Calculated properties

PBEsol predicts that the (10-10) Ga2RuY6 surface (P-62m) (thickness t = 13.4 Å) has an E_vac − EF of 3.07 eV.
r²SCAN gives InGa2NiLu3Ge2 (Amm2) an atomic volume of 19.1 A^3/atom.
r²SCAN gives the (100) PtTi2ScN surface (I4/mcm) (thickness t = 5.7 Å) a surface energy γ of 2.03 J m-2.
r²SCAN gives MnTiSc2Si2 (P-4m2) (remark: doubtful) a unit-cell parameter a of 3.846 Å and a unit-cell parameter c of 7.041 Å.
HSE06 predicts that a neutral vacant selenium site (Va_{Se}) (next to 1 Cd and 3 Hg) in ordered Cd0.6Hg0.4Se0.4Te0.6 (Cm) (30-atom simulation cell) has a calculated maximum bandgap in the neighbourhood of the Fermi energy of 1.371 eV and a calculated HOMO-LUMO gap of 1.371 eV.
MACE-MPA-0 (machine-learned potential) predicts that V4NiCu3O14 (P1) has an atomic volume of 14.1 A^3/atom.
PBEsol predicts that the (11-20) MoNbTi2C4 surface (R-3m) (thickness t = 6.1 Å) has a surface energy γ of 3.45 J m-2.
HSE06 gives a neutral vacant fluorine site (Va_{F}) in OsRb2F6 (P-3m1) (27-atom simulation cell) a density of states within about 0.4 eV of the Fermi energy of 0.001 states/eV per atom, a net spin magnetisation per cell of 7 Bohr magnetons and a largest local spin magnetic moment μ_spin of 1.728 Bohr magnetons.
HSE06 predicts that a neutral vacant oxygen site (Va_{O}) (site 1 of 10) in ordered Ta1.5Nb0.5O5 (P1) (28-atom simulation cell) has a mean outward displacement of first-shell atoms from the defect site of -0.141 Å and a largest displacement magnitude among host-lattice atoms of 0.249 Å.
r2SCAN+SOC predicts that ordered ScBiTe0.25Se0.75 (I4mm) has a density of states within about 0.4 eV of the Fermi energy of 0.299 states/eV per atom.
Experiment gives SnSrP2O8 (phase not stated) an optical gap of 3.76 eV (UV absorption edge, UV-Vis absorption). PBEsol predicts that SnSrP2O8 (C2/m) has a calculated maximum bandgap in the neighbourhood of the Fermi energy of 3.738 eV and a calculated HOMO-LUMO gap of 3.738 eV.
r²SCAN predicts that Zr substituting for Hf (site 2 of 2) in Hf2Ta5NbC8 (R3m) (25% Zr) has a unit-cell parameter a of 3.190 Å, a unit-cell parameter c of 62.41 Å, a mean distance between the dopant and its 6 nearest neighbours of 2.316 Å and a volume change per atom of 0.267 %.
vdW-DF2 predicts that the (101) GaPdRhBa2 surface (P4/nmm) (thickness t = 8.5 Å) (remark: doubtful: it includes the strain energy of another functional's geometry) has a surface energy γ of 0.72 J m-2.
r2SCAN+D3(BJ)+SOC gives a 2D form of HgTeCl (P-1) (3-layer slab) a hole conductivity effective mass (directional harmonic mean) of 0.281 m0.
MACE-MPA-0+D3(BJ) (machine-learned potential) gives GaAl4As4Sb (Cm) an atomic volume of 23.8 A^3/atom.
Experiment gives Zn2Sr2As3 (C2/m) a = 16.212, b = 4.275, c = 11.955 Å (on the paper's own axes). r²SCAN gives Zn2Sr2As3 (C2/m) a unit-cell parameter a of 16.28 Å, a length of lattice vector b of 4.283 Å and a unit-cell parameter c of 11.96 Å.